Calculated properties

Formula, Space group, Case, Method, Remark, Volume [Å³ per atom], measured
AlSb, P63/mmc, +1% biaxial strain in the (0001) plane, r2SCAN, -, 23, unstrained AlSb (F-43m): volume = 28.86 Å³/atom (diffraction)
MgLaCu₂, No. 225, under biaxial strain of +3.6% in the (111) plane, r2SCAN, -, 21, -
Hf4PdAg, Cmmm, -, HSE06, -, 20, -
WPtNi₂, No. 119, -, PBEsol, -, 13, -
Ti₂CdCl₄, No. 12, under 2 GPa pressure, r2SCAN+rVV10, -, 22, -
NbNi4, I4/m, -, PBEsol, -, 12, -
GeSb2Te4, R3m, -, rVV10, -, 33, -
V6Mn4CoPd, I4/mmm, -, r2SCAN, doubtful, 14, -
Cd₂ZrN₂, No. 164, -, HISS, -, 15, -
Mg₂Mn₂S₃Se, No. 160, -, HSE06, not the ground state, 24, -
Zr₃Mo, No. 129, -, PBEsol, -, 20, -
Cu2InScO4, P2/m, -, LDA, -, 13, -
MgCdZn₅O₇, No. 160, -, r2SCAN+D3(BJ), -, 12, -
SbAs3O2S4, Cm, -, r2SCAN+D3(BJ), -, 20, -
HfSnO₄, No. 65, under biaxial strain of +1% in the (001) plane, PBEsol, -, 12, -
MgCu₂SiSe₄, No. 121, -, HISS, -, 22, "MgCu2SiSe4 (Pmn21): volume = 21.98 Å³/atom (293 K, diffraction)"